Calculated properties

Fe2WB3 (space group C2/m) / PBE / volume: 9.0 Å³ per atom
hexagonal boron nitride, at p = 4.5 GPa / GFN1-xTB (tight binding) / calculated smallest direct gap: 2.558 eV; vs observed: BN (hexagonal (layered), P63/mmc): smallest direct gap = 6.42 eV (film, 300 K, photocurrent excitation spectroscopy)
CrGa4 (space group C2/m), +1% biaxial strain in the (001) plane / PBE / volume: 16.3 Å³ per atom
Sc2PCl (space group Fmmm), at p = 3 GPa / PBEsol / volume: 18.5 Å³ per atom
hexagonal gallium phosphide, uniaxial strain ∥ [0001]: -2.4%, transverse dimensions constant / HSE06@PBE / calculated smallest direct gap: 1.984 eV; vs observed: GaP (P63mc): band gap = 2.19 eV (nanostructure, film, 10 K, photoluminescence excitation)
Ga4AlP4As (space group Imm2), -0.8% biaxial strain in the (001) plane / PBEsol / volume: 20.5 Å³ per atom
GaYN2 (space group R3m) / PBEsol / hole mass (harmonic mean over directions): 2.208 m_e / shear modulus (Hill average): 23.07 GPa / Young's modulus (Hill average): 65.30 GPa / elastic constant C11: 191.8 GPa / elastic constant C12: 84.18 GPa
AlAsO4 (space group I-4), -3% uniaxial strain along [001], other dimensions held / PBEsol / calculated smallest direct gap: 4.466 eV